{"formula": "Sc6AlGaSi4", "sg": "C2/m", "case": "+0.8% biaxial strain in the (001) plane", "xc": "DFT (r2SCAN)", "cell volume per atom [A^3/atom]": 18.9}
{"formula": "zinc-blende strontium oxide", "xc": "DFT (PBEsol)", "remark": "without LO-TO splitting", "highest optical phonon frequency at Γ [cm-1]": 326, "experiment": "SrO (Fm-3m): highest zone-centre phonon 227 cm⁻¹ (infrared dielectric response)"}
{"formula": "Cd₃ZnSe₃Te", "sg": "Cm", "xc": "PET-OMAD-S (machine-learned potential)", "cell volume per atom [A^3/atom]": 28.1}
{"formula": "Na₂MgC₂O₆", "sg": "R-3m", "xc": "GW (G₀W₀@PBEsol)", "calculated band gap [eV]": 6.83}
{"formula": "Cs₂CdSnBr₆ (cesium cadmium tin bromide)", "sg": "Fm-3m", "xc": "WC", "CBM effective mass [m₀]": 0.23}
{"formula": "Nb2AsP", "sg": "Pc", "case": "+5.4% shear strain between [100] and [010]", "xc": "DFT (PBEsol)", "E(ε) − E(0) [meV/atom]": 11.54, "τ [GPa]": 4.288}
{"formula": "CuIn₂AsTe₂", "sg": "I-4m2", "xc": "BEEF-vdW", "cell volume per atom [A^3/atom]": 31.5}
{"formula": "Ga₂GeS", "sg": "R-3m", "case": "in the Sc₂GeS lattice", "xc": "hybrid DFT (HSE06)", "DOS near EF (about ±0.2 eV) [states/eV per atom]": 0.382, "average Fermi velocity [10⁵ m/s]": 8.609}
{"formula": "LuHAt₂", "sg": "P6₃/mmc", "xc": "rev-vdW-DF2", "formation energy from the elements [eV atom⁻¹]": -1.10}
{"formula": "ZnPbAsSb", "sg": "Cc", "xc": "PET-MAD-S 1.6 (machine-learned potential)", "cell volume per atom [A^3/atom]": 29.6}
{"formula": "Pt₉CdIn₂ intermetallic", "sg": "P-3m1", "xc": "hybrid DFT (HSE06)", "minimum optical phonon frequency ω_min at the Γ point (imaginary modes negative) [cm-1]": 63.99}
{"formula": "AlGaTe₃ (aluminum gallium telluride)", "sg": "Cc", "case": "-2% isotropic strain within the (100) plane", "xc": "hybrid DFT (HSE06)", "minimum optical phonon frequency ω_min at the Γ point (imaginary modes negative) [cm-1]": 38.03}
{"formula": "InGa4As3Sb2", "sg": "R3m", "xc": "DFT (r2SCAN)", "DOS near EF (about ±0.2 eV) [states/eV per atom]": 0.021}
{"formula": "MgSb₂F₈", "sg": "C2/m", "xc": "vdW-DF2", "cell volume per atom [A^3/atom]": 15.0}
{"formula": "Mg₂Y₂LuIn intermetallic", "sg": "P-3m1", "case": "-1.5% isotropic strain within the (0001) plane", "xc": "DFT (r2SCAN)", "calculated band gap [eV]": 0.00}
{"formula": "LiSr₂CuSb₂ (lithium strontium copper antimonide)", "sg": "P-6m2", "xc": "TPSSh", "calculated band gap [eV]": 0.82}
{"formula": "Rb₂Pt₃Se₄ (rubidium platinum selenide)", "sg": "Fmmm", "xc": "vdW-DF3-opt2", "directional harmonic mean hole mass ⟨1/mh*⟩⁻¹ [m₀]": 0.547}
{"formula": "Hf4GeSi", "sg": "I422", "xc": "DFT (PBEsol)", "bulk modulus K [GPa]": 146}
{"formula": "MgGa2", "sg": "P6/mmm", "xc": "DFT (PBEsol)", "formation energy from the elements [eV atom⁻¹]": -0.13, "experiment": "MgGa2 (phase not stated): formation enthalpy -27.72 kJ/mol (derived from measured fusion and liquid mixing enthalpies, fusion and mixing calorimetry)"}
{"formula": "CuHg₂AlTe₄ (copper mercury aluminum telluride)", "sg": "I-42m", "xc": "DFT (r2SCAN)", "ρ_calc [g/cm^3]": 6.669, "mean nearest-neighbour distance [Å]": 2.666, "lattice parameter a [Å]": 6.267, "lattice constant c [Å]": 12.71, "mean Te-site bond distance (CN = 4) [Å]": 2.730}
{"formula": "cubic calcium zirconate", "xc": "OFR2", "cell volume per atom [A^3/atom]": 13.8, "experiment": "volume 12.99 Å³/atom (diffraction)"}
{"formula": "HfNb3CN2", "sg": "Imm2", "xc": "DFT (r2SCAN)", "formation energy from the elements [eV atom⁻¹]": -1.11}
{"formula": "In₂AlNP₂", "sg": "I-4m2", "xc": "WC", "calculated band gap [eV]": 0.00}
{"formula": "TaRuAl", "sg": "Cmcm", "xc": "DFT (PBEsol)", "DOS near EF (about ±0.2 eV) [states/eV per atom]": 0.415, "GH [GPa]": 93.53, "Hill Young's modulus EH [GPa]": 245.3, "direction-averaged Drude plasma frequency [eV]": 3.754, "orientation-averaged ρλ product [10⁻¹⁶ Ω m²]": 17.00, "ν (Hill average)": 0.311}